| formula | space group | case | theory | volume per atom [Å³/atom] | experiment |
|---|---|---|---|---|---|
| HgP₂ | Pna2₁ | - | r2SCAN | 23.1 | - |
| EuMnSbF | Pmmn | at 4.5 GPa | r2SCAN | 19.8 | EuMnSbF (P4/nmm) at ambient pressure: volume = 21.93 Å³/atom (293 K, diffraction) |